Crystal & Space group & System & Method & Remark & Average volume per atom [Å3/atom] & experimental value \\
\hline
CsKPtCl$_3$Br$_3$ & R3m, no. 160 & - & PET-MAD-S 1.6 (machine-learned potential) & - & 31 & - \\
CoAg & R-3m, no. 166 & - & PBEsol & - & 14 & - \\
w-BN & P63mc & -2% biaxial strain in the (10-10) plane & PBEsol & - & 6 & unstrained BN (F-43m): volume = 5.91 Å³/atom (diffraction) \\
rock-salt NaF & Fm-3m & +1% uniaxial strain along [110] & PBE & - & 13 & unstrained NaF (Fm-3m): volume = 12.44 Å³/atom (303 K, diffraction) \\
BAlAsSb & Pmm2, no. 25 & uniaxially strained by +1.5% along [010] & PBEsol & - & 21 & - \\
NaCl-type gallium(III) nitride & - & - & r2SCAN & - & 9 & GaN (P63mc): volume = 11.52 Å³/atom (diffraction) \\
Ge$_3$Si$_3$N$_8$ & Pm, no. 6 & uniaxially strained by -1% along [001] & PBE & - & 12 & - \\
HfSnO$_4$ & P-4m2, no. 115 & - & PET-OMat-S (machine-learned potential) & - & 12 & - \\
PbSi$_7$ & Amm2, no. 38 & - & LDA & - & 21 & - \\
Cu$_2$ClBr & P3m1, no. 156 & - & GFN1-xTB (tight binding) & - & 23 & - \\
Ti$_2$HfCN$_2$ & Imm2, no. 44 & uniaxially strained by -0.5% along [100] & PET-OMAD-S (machine-learned potential) & - & 10 & - \\
BCT-zinc(II) oxide & - & - & PBEsol & - & 12 & ZnO (P63mc): volume = 11.90 Å³/atom (293 K, diffraction) \\
YGaAl2O6 & Cm & - & PBEsol & - & 11 & - \\
AgCuS (silver copper sulfide) & Cmcm, no. 63 & - & PBEsol & - & 18 & volume = 18.00 Å³/atom (diffraction) \\
NaCuO & I4/mmm, no. 139 & - & PET-OMAD-S (machine-learned potential) & - & 15 & volume = 15.27 Å³/atom (diffraction) \\
HfZr$_2$N$_3$ & P-3m1, no. 164 & - & PBEsol & - & 12 & - \\
Mg2SeSO2 & R3m & - & PBEsol & - & 15 & - \\
alpha-manganese(II) sulfide & Fm-3m, no. 225 & - & CHGNet 0.3.0 (machine-learned potential) & not the ground state & 17 & volume = 17.82 Å³/atom (diffraction) \\
Ti2V2AlN3 & P63mc & at 8 GPa & GFN1-xTB (tight binding) & - & 9 & - \\
SnTiO2Se & Pmm2 & - & LDA & - & 16 & - \\
TaNbN$_2$ & Pm, no. 6 & - & PBEsol & - & 11 & - \\
GaAlAs$_2$ & Pmn2$_1$, no. 31 & - & PBEsol & - & 23 & - \\
NaScZr$_2$O$_6$ & Pmm2, no. 25 & - & PBEsol & - & 14 & - \\
ZrAlMo$_4$N$_6$ & P-3m1, no. 164 & - & PBE & - & 10 & - \\
rhombohedral bismuth(III) selenide & - & - & GFN1-xTB (tight binding) & - & 26 & volume = 28.38 Å³/atom (diffraction) \\
HfMoCN & R3m, no. 160 & - & MACE-MPA-0 (machine-learned potential) & - & 11 & - \\
calcite-type GaBO3 & R-3c & +1% biaxial strain in the (10-10) plane & PET-MAD-S 1.6 (machine-learned potential) & - & 9 & unstrained GaBO3 (R-3c): volume = 8.53 Å³/atom (100 K, diffraction) \\
Ca$_4$Ag$_2$PbBi & R-3m, no. 166 & - & PET-OMAD-S (machine-learned potential) & - & 27 & - \\
HfSiO$_4$ (hafnium orthosilicate) & Cmmm, no. 65 & (001) biaxial strain, ε = -2% & PBE & - & 10 & unstrained HfSiO4 (I41/amd): volume = 10.73 Å³/atom (diffraction) \\
Eu2CdZn & P4/mmm & at 1 GPa & PBEsol & - & 25 & - \\
thiospinel CuRh$_2$S$_4$ & - & - & PET-OMat-S (machine-learned potential) & - & 17 & volume = 16.76 Å³/atom (diffraction) \\
LaCuOSe & P4/nmm & - & r2SCAN+D3(BJ) & - & 18 & volume = 18.19 Å³/atom (diffraction) \\